1. Fe2P-type Pd2Ge: HSE06 (remark: without LO-TO splitting) top zone-centre optical mode 240 cm^-1
2. HfZrZnIn (I4/mmm), at 10 GPa: PBEsol lowest zone-centre optic mode frequency (negative when imaginary) 84.15 cm^-1
3. RbNa2Sc3Se6 (Cm): r2SCAN (remark: without LO-TO splitting) top zone-centre optical mode 289 cm^-1
4. MnGa2S4 (P-3m1): r2SCAN+rVV10 (remark: not the ground state) formation energy per atom -0.97 eV per atom
5. CsKIn2Pb2 (P4mm), +3.38% shear strain between [100] and [001]: HSE06 lowest zone-centre optic mode frequency (negative when imaginary) 20.87 cm^-1
6. AgHg2TlSe2S2 (No. 8): r2SCAN (remark: without LO-TO splitting) top zone-centre optical mode 255 cm^-1
7. WMoSn (No. 139), under 3 GPa pressure: HSE06 (remark: without LO-TO splitting) top zone-centre optical mode 269 cm^-1
8. Co3Si (No. 221): LDA lowest zone-centre optic mode frequency (negative when imaginary) 201.0 cm^-1
9. TiCu2Al (No. 225), -1.5% [110] uniaxial strain: HISS theoretical bandgap 0.00 eV
10. CoSi (No. 62), (001) plane strained biaxially by +1.2%: PBEsol volume 11.4 Å3/atom
11. La2CoNiO6 (R-3): PBEsol (remark: doubtful) lowest zone-centre optic mode frequency (negative when imaginary) 60.84 cm^-1
12. In3BN4 (P-43m), at 6 GPa: PET-OMat-S (machine-learned potential) volume 12.4 Å3/atom
13. HfTiMoPt (No. 99): PBEsol+DMFT maximum PM-phase persistent d-shell moment 0.118 Bohr magnetons, maximum instantaneous local moment of a d shell 1.730 Bohr magnetons, quasiparticle mass enhancement 1/Z 1.103
14. La4Ti3O12 (No. 148): r2SCAN+rVV10+SOC volume 12.2 Å3/atom [experiment: volume 12.33 Å³/atom (diffraction)]
15. NaAgAl2S4 (No. 82), (001) plane strained biaxially by +1%: PBEsol strain energy 0.556 meV/atom, mean in-plane stress σ∥ (positive = tensile) 0.411 GPa
16. ScPO4 (No. 13): SevenNet-l3i5+D3(BJ) (machine-learned potential) volume 9.4 Å3/atom [experiment: ScPO4 (I41/amd): volume 10.50 Å³/atom (diffraction)]
17. Rb2YScSe4 (P2/m), +2.4% uniaxial strain along [001], other dimensions held: PBEsol strain energy 3.669 meV/atom, axial stress under uniaxial loading (tensile positive) 1.691 GPa
18. Zr2O (No. 164): PET-OMAD-S (machine-learned potential) C44 82.48 GPa, Poisson's ratio (Voigt–Reuss–Hill average) 0.285, longitudinal acoustic velocity (polycrystalline average) 6.152 km/s, aggregate shear-wave velocity VS 3.373 km/s, θD from the mean sound velocity 448.5 K
19. AuAgF6 (No. 149): r2SCAN+SOC formation energy per atom -1.23 eV per atom
20. YNbO4 (No. 36), with the lattice vectors of LaNbO4: r2SCAN lowest zone-centre optic mode frequency (negative when imaginary) -27.92 cm^-1, mean high-frequency relative permittivity 4.684, static refractive index n(0) averaged over directions 2.164
21. Y2IrRh (No. 225): r2SCAN+D3(BJ)-ATM theoretical bandgap 0.00 eV
22. BaRuIrAs2 (No. 119): PBEsol compression modulus 91 GPa
23. Mg2GeO4 (Cmc21), on the lattice of Mg2SiO4: r2SCAN+D3(BJ) mean high-frequency relative permittivity 3.311, static refractive index n(0) averaged over directions 1.820 [experiment: unstrained Mg2GeO4 (Fd-3m): refractive index 1.769 (powder, at 589 nm, grain immersion in white light)]
24. ZrCuIn (No. 216): MACE-MPA-0 (machine-learned potential) formation energy per atom -0.18 eV per atom
25. MgGa2SnN4 (No. 121): PBEsol volume 12.6 Å3/atom
26. Ta4Au (I4/m), +1% biaxial strain in the (110) plane: r2SCAN (remark: without LO-TO splitting) top zone-centre optical mode 182 cm^-1
27. ZrAg2Au (No. 139): MACE-MPA-0 (machine-learned potential) compression modulus 114 GPa
28. ReIr5 (No. 65), +3% biaxial strain in (001), no Poisson relaxation: PBEsol electronic density of states near the Fermi level (within about 0.2 eV) 0.831 states/eV per atom, strain energy 64.56 meV/atom, mean in-plane stress σ∥ (positive = tensile) 22.63 GPa
29. Ti3NbC2N2 (No. 65): MACE-MPA-0 (machine-learned potential) arithmetic mean of the Voigt and Reuss shear moduli 192.7 GPa, aggregate Young's modulus Y (VRH) 476.5 GPa, Poisson's ratio (Voigt–Reuss–Hill average) 0.237, longitudinal acoustic velocity (polycrystalline average) 9.713 km/s, aggregate shear-wave velocity VS 5.706 km/s, θD from the mean sound velocity 870.5 K
30. CsHgZn3As3 (No. 25): PET-OMAD-S (machine-learned potential) volume 23.7 Å3/atom
31. K2V2Br5Cl (No. 38): HSE06 (remark: not the ground state) volumetric mass density 3.364 g/cm^3, avg. NN distance rNN 2.795 Å, lattice constant a 6.457 Å, unit-cell parameter b 7.415 Å, lattice parameter c 12.68 Å, average distance from the K site to its 12 nearest neighbors 3.795 Å
32. Mg2CdHgSe4 (Pm), on the lattice of Mg2CdHgTe4: PBEsol theoretical smallest valence-to-conduction band gap at the same k-point 0.691 eV